B2 CsAu (on the r2SCAN structure) was studied in r2SCANh, where its calculated electronic band gap equals 1.6 eV. In the lab, CsAu (Pm-3m) shows an optical gap of 2.5 eV (strong excitonic absorption threshold, weaker absorption at lower energies, optical absorption). ThOTe (P4/nmm) was studied in DFT (r2SCAN) (remark: it relaxed far from the starting structure), where its cohesive energy equals 6.58 eV/atom. TlSe-type TlInTe2 (on the r2SCAN+rVV10 structure) was studied in QSGW with the vertex, where its calculated electronic band gap equals 1.2 eV. Experiment gives it a band gap of 0.86 eV (indirect). Within PBE0, BaGa2Si2O8 (C2/c) is found to have a lattice parameter a of 13.523 Å, a b of 13.283 Å, a c-axis length of 8.757 Å and a unit cell parameter beta of 100.75 °. tetragonal zircon BiVO4 was studied in r2SCAN+D3, where its E_f equals -2.1 eV/atom. LaSbS2Br2 (No. 14) was studied in rev-vdW-DF2, where its volume per atom equals 28 A^3/atom. Experimentally, LaSbS2Br2 (P21/c) has a volume of 28.48 Å³/atom (diffraction). Within DFT (LDA), rock salt LiH is found to have a lattice parameter a of 3.908 Å. As measured, it has a = 4.083 Å (NaCl type, 298 K, 7Li isotope, x-ray diffraction). Within B3LYP, perovskite RbMnF3 (No. 221) is found to have an E_f of -3.1 eV/atom. Within r2SCAN+rVV10, RbSb (No. 19) is found to have a volume per atom of 42 A^3/atom. Measurements on it find a volume of 42.17 Å³/atom (diffraction). La2Zr2O7 pyrochlore was studied in revPBE+D3, where its lattice parameter a equals 10.797 Å. Experimentally, it has a = 10.786 Å (pyrochlore, single crystal, X-ray diffraction). inyoite (CaB3O3(OH)5·4H2O) was studied in vdW-DF-cx (remark: it relaxed far from the starting structure), where its incompressibility equals 33 GPa. Within BLYP, alpha-WCl6 (remark: it relaxed far from the starting structure) is found to have a calculated electronic band gap of 2.0 eV. Within optB88-vdW, eulytine-type Bi4Ge3O12 is found to have an E_f of -1.6 eV/atom. rock-salt BaO (Fm-3m) (on the r2SCAN structure) was studied in QSGW, where its calculated electronic band gap equals 5.4 eV. Experiment gives it a band gap of 3.9 eV. paraelectric CsH2PO4 was studied in optB86b-vdW, Reuss's bound, as under hydrostatic pressure, where its incompressibility equals 24 GPa. Zn2Te3O8 (C2/c) was studied in DFT (LDA), where its static ε_r equals 18. Measurements on it find a static permittivity of 16.2 (polycrystal, microwave measurement). Within rVV10, UB4 (No. 127) is found to have a volume per atom of 10 A^3/atom. As measured, it has a volume of 9.96 Å³/atom (diffraction). Within DFT-PBEsol, fluorite CeO2 is found to have a calculated E_g^dir of 2.08 eV. Measurements on it find a smallest direct gap of 3.27 eV (cubic fluorite, powder, UV-vis absorption). Within DFT-PBEsol, Ag2MoO4 (No. 227) is found to have a calculated E_g^dir of 1.81 eV. In the lab, it shows an optical gap of 3.38 eV (the highest of five samples, the lowest being 3.30 eV, at an unstated temperature, by diffuse reflectance, on a powder). Within B3LYP, chalcopyrite CuGaS2 (No. 122) is found to have a shear modulus of a randomly oriented polycrystal of 37.3 GPa, a Young's modulus (isotropic average) of 94.9 GPa, an orientation-averaged Poisson's ratio of 0.271, an elastic stiffness coefficient c11 of 99.2 GPa, an elastic stiffness coefficient c12 of 51.6 GPa and an elastic stiffness coefficient c13 of 54.6 GPa. Ca2Ge (No. 62) was studied in r2SCAN0, where its volume per atom equals 28 A^3/atom. In the lab, Ca2Ge (P63mc) shows a volume of 31.39 Å³/atom (diffraction). Within r2SCANh, cubic Tl2O3 is found to have a lattice parameter a of 10.545 Å. Experiment gives it a = 10.591 Å (cubic). perovskite DyFeO3 was studied in DFT-PBE, where its lattice parameter a equals 5.658 Å, its b equals 7.636 Å and its c-axis length equals 5.282 Å. Measurements on it find a = 5.304, b = 5.598, c = 7.624 Å (orthorhombic perovskite, powder, 300 K, Pbnm setting, x-ray diffraction, on the paper's own axes). cubic GaV4S8 was studied in DFT-PBEsol, where its V spin magnetic moment m_s equals 0.00 Bohr magnetons. When GaV4S8 (rhombohedral lacunar spinel, R3m) is measured, the ordered moment is 0.22 μB (for V, 1.5 K, powder neutron diffraction). Ba3Cr2O8 (No. 166) was studied in r2SCAN+D3 (remark: in its own antiferromagnetic order), where its total magnetic moment per atom equals 0.0 μB per atom. WB4 (No. 194) was studied in MS2, where its lattice parameter a equals 2.935 Å and its c-axis length equals 10.960 Å. InBr (No. 63) was studied in r2SCAN0, where its calculated electronic band gap equals 2.5 eV. Experiment gives InBr (Cmcm) a band gap of 2.13 eV (single crystal, 2 K, wavelength-modulated absorption). weissbergite (TlSbS2) (on the r2SCAN+rVV10 structure) was studied in HISS, where its calculated E_g^dir equals 2.10 eV. Experiment gives TlSbS2 (P-1) a smallest direct gap of 1.69 eV (300 K, reflectivity). Within HSE06+D3, high-temperature Ru2Ge3 is found to have a calculated electronic band gap of 0.7 eV. In the lab, it shows a band gap of 0.34 eV (tetragonal high-temperature phase, high-temperature phase, gap derived from resistivity, resistivity vs temperature). Within HSEsol, α-MgH2 (P42/mnm) is found to have a calculated electronic band gap of 4.7 eV. InSb-I was studied in r2SCAN+D4, where its lattice parameter a equals 6.532 Å. Experimentally, it has a = 6.46 Å. zinc-blende GaSb (F-43m) was studied in DFT-PBEsol, where its elastic stiffness coefficient c33 equals 80.8 GPa, its elastic stiffness coefficient c44 equals 39.9 GPa and its elastic stiffness coefficient c66 equals 39.9 GPa. As measured, GaSb (F-43m) has a C44 of 43.3 GPa (cubic, 298 K).